Calculated properties

zabuyelite (Li2CO3) in C2/c by rev-vdW-DF2 => E_f -2.01 eV atom⁻¹; vs expt.: formation enthalpy = -1215.9 kJ/mol (298 K)
Zr5Sn3 in P63/mcm, #193 by vdW-DF-cx => E_f -0.62 eV atom⁻¹; vs expt.: formation enthalpy = -0.738 eV per atom
1T-ZrS2 in P-3m1 by vdW-DF2 => E_f -1.72 eV atom⁻¹; vs expt.: formation enthalpy = -135.3 kcal/mol, or -1.956 eV/atom (298 K)
NaVSi2O6 in C2/c, #15 by r2SCAN0 => local spin moment on V 1.53 Bohr magnetons
dicalcium magnesium disilicate in P-421m, #113 by revPBE => bulk modulus B_0 76 GPa; vs expt.: bulk modulus = 99 GPa (powder, synchrotron X-ray diffraction below about 1.7 GPa)
ilmenite iron(II) titanate by BLYP, under hydrostatic pressure => bulk modulus B_0 165 GPa; vs expt.: bulk modulus = 177 GPa (ilmenite, single crystal, isothermal, K' assumed 4, diamond anvil cell XRD)
Ba6BiB3S12 in P21/c by AM05 => V/N 25.2 Å³/atom; vs expt.: volume = 25.68 Å³/atom (293 K, diffraction)
L12 FeNi3 by MS2 => elastic constant C33 297 GPa, elastic constant C44 143 GPa, elastic constant C66 143 GPa; vs expt.: C44 = 124 GPa (298 K)
erbium chloride in C2/m, #12 by vdW-DF-cx => E_f -2.45 eV atom⁻¹; vs expt.: formation enthalpy = -970 kJ/mol (298 K)
BaAg2SnS4 in I222, #23 by AM05 => calculated VBM–CBM gap 0.44 eV; vs expt.: band gap = 1.77 eV (powder, UV-Vis-NIR diffuse reflectance)
α-AgGaO2 in R-3m by HSEsol => V/N 11.7 Å³/atom; vs expt.: AgGaO2 (Pna21): volume = 13.59 Å³/atom (293 K, diffraction)
indium(I) iodide in Cmcm, #63 by DFT (PBE) (remark: of the electrons alone, at long wavelengths) => refractive index 2.89, double refraction 0.150
CaMg2Bi2 in P-3m1, #164 by revPBE => E_f -0.55 eV atom⁻¹
SnGeS3 in P21/c, on the r2SCAN+rVV10 structure by PBE0 => calculated minimum direct band gap 3.01 eV; vs expt.: band gap = 2.23 eV
PbFeO(BO3) in Pnma, #62 by B3LYP => local spin moment on Fe 3.92 Bohr magnetons
B27 iron monoboride by r2SCAN0 => a 5.634 angstrom, b-axis lattice constant 2.962 angstrom, unit-cell edge length c 4.276 angstrom; vs expt.: a = 5.501, b = 2.948, c = 4.06 Å (powder X-ray diffraction, on the paper's own axes)
platinum diselenide in P-3m1, #164 by hybrid DFT (HSE06) (remark: it relaxed far from the starting structure) => calculated VBM–CBM gap 1.51 eV; vs expt.: PtSe2 (1T, P-3m1): band gap = 0.62 eV (film, bilayer, scanning tunneling spectroscopy)
Ba3ZnSb2O9 in P63/mmc, #194 by PBE0 => V/N 14.4 Å³/atom; vs expt.: volume = 14.29 Å³/atom (diffraction)
antifluorite Be2B in Fm-3m by revPBE => E_f 0.04 eV atom⁻¹; vs expt.: formation enthalpy = -16.7 kcal/mol, or -0.241 eV/atom (298 K)
indium vanadate in Cmcm, #63 by HSE06+D3 => V/N 13.2 Å³/atom; vs expt.: volume = 13.53 Å³/atom (diffraction)
nickel in Fm-3m, #225 by revTPSS => net magnetic moment μ 0.66 μB per atom; vs expt.: saturation moment per atom = 0.61 μB (fcc)
Heusler Co2MnSi in Fm-3m, #225 by rev-vdW-DF2 => local spin moment on Co 1.06 Bohr magnetons, local spin moment on Mn 2.88 Bohr magnetons; vs expt.: ordered moment = 0.75 μB (Heusler, for Co), ordered moment = 3.6 μB (L21, for Mn)
Ba3Zr2S7 in P42/mnm by PBE0 => E_f -2.12 eV atom⁻¹
antimony pentoxide in C2/c, #15 by r2SCANh => calculated minimum direct band gap 2.34 eV
manganese(II,III) oxide in I41/amd, #141 by MS2 => local spin moment on Mn 3.88 Bohr magnetons; vs expt.: ordered moment = 4.34 μB (hausmannite, for Mn, 4.7 K, tetrahedral A site)
quartz-type gallium arsenate by optB88-vdW => V/N 13.8 Å³/atom; vs expt.: volume = 13.63 Å³/atom (293 K, diffraction)
potassium magnesium carbonate in R-3m, #166 by rev-vdW-DF2, Reuss's bound, as under hydrostatic pressure => bulk modulus B_0 53 GPa; vs expt.: bulk modulus = 57 GPa (single crystal, synchrotron single-crystal XRD in a diamond-anvil cell)
Pb5S2I6 in C2/m, #12 by BEEF-vdW => V/N 40.0 Å³/atom; vs expt.: volume = 35.26 Å³/atom (diffraction)
o-terbium manganite by BLYP => NAC-corrected ω_max at Γ 634 cm^-1
Be in P63/mmc by DFT (PBE) (remark: the same as without the splitting, since it has no polar mode) => NAC-corrected ω_max at Γ 689 cm^-1
BiTaO4 in Pnna by HSE06, corrected for spin-orbit coupling => calculated VBM–CBM gap 4.26 eV; vs expt.: BiTaO4 (P-1): band gap = 2.77 eV (powder, UV-visible diffuse reflectance)
fcc iridium in Fm-3m, #225 by AM05 => bulk modulus B_0 395 GPa; vs expt.: bulk modulus = 370 GPa (polycrystal, 298 K)